Computed values

compound  symmetry  case  measured  method  remark  atomic volume [Å^3/atom]
Si₃Ge₃N₈  R3̄m  -  -  DFT (r2SCAN)  -  9.0
Cd4HgTe5  I-4  -  -  PET-OMAD-S (machine-learned potential)  -  34.3
AuCu  R3̄m  -  AuCu (P4/mmm): volume 14.39 Å³/atom (diffraction)  r2SCAN+SOC  -  14.7
PdAlO₂  R3̄m  -  -  hybrid DFT (HSE06)  -  10.3
HfSi₂GeO₈  Cmm2  -  -  optPBE-vdW  -  9.6
PdSe2  Pa-3  +1.5% biaxial strain in the (001) plane  unstrained PdSe2 (Pbca): volume 21.20 Å³/atom (diffraction)  DFT-PBEsol  -  19.6
GaVO₄  I4̄  at 2 GPa  -  DFT (r2SCAN)  doubtful: two programs disagree under PBEsol  15.9
KRbNa₂Cd₂Te₄  C222  -  -  PET-OMAD-S (machine-learned potential)  -  33.1
Ca₂Sb₂O₇  C2/m  -  Ca2Sb2O7 (Fd-3m): volume 12.27 Å³/atom (diffraction)  SOGGA  -  16.1
TaWMo2  Cmmm  -  -  EAM (force field)  -  16.2
ZrSi  Fm-3m  -  ZrSi (Cmcm): volume 17.49 Å³/atom (diffraction)  optPBE-vdW  -  19.9
MgAl₂TiO₆  R3  -1.2% uniaxial strain along [0001]  -  DFT-PBEsol  -  9.2
rutile CrO2  P42/mnm  -  volume 9.50 Å³/atom (diffraction)  DFT-PBEsol  not the ground state  9.3
Cu2ZnSnS4  I-4  +2% uniaxial strain along [001]  unstrained Cu2ZnSnS4 (I-4): volume 20.02 Å³/atom (293 K, diffraction)  DFT-PBEsol  -  19.5
Ti₃MoSi₂  P4/mmm  -  -  PET-MAD-S 1.6 (machine-learned potential)  -  15.1
Mo2VN3  Amm2  -  -  SevenNet-0 (machine-learned potential)  -  9.9
SnGe₇C₂  I4̄m2  -1% biaxial strain in the (100) plane  -  DFT (LDA)  -  18.1
HfPb₂GeO₈  Cmmm  -  -  PET-OMAD-S (machine-learned potential)  -  12.5
In₃AlNAs₃  Cm  -  -  hybrid DFT (HSE06)  -  23.2
HfTiSi  P6̄2m  -  -  rev-vdW-DF2  -  17.1
MgBe3Se4  P63mc  -  -  DFT-PBEsol  -  19.1
TiRu₇  Fm3̄m  -  -  HSEsol  -  13.2
PdAgZnIn  F-43m  -  -  DFT (r2SCAN)  -  16.6
SrRhZn  P4/nmm  -  -  DFT-PBEsol  -  21.5
TiPtSi  F4̄3m  +3% biaxial strain in the (110) plane  -  DFT (LDA)  -  16.8
CdPdNiIn  F4̄3m  -  -  hybrid DFT (HSE06)  -  16.2
NiAs-type TiAs  P63/mmc  -  -  DFT-PBEsol  -  17.1
Al₂AsSb  P3m1  -3.6% biaxial strain in the (10-10) plane  -  DFT-PBEsol  -  24.8
LaLuSe₂F₂  Amm2  -  -  SOGGA  -  23.0
V₂W  Fmmm  -  -  hybrid DFT (HSE06)  -  13.9
Sc₅InN₆  P2/m  -  -  r2SCAN0  -  11.5
La2Te2S  R-3m  -  -  vdW-DF-C09  -  33.5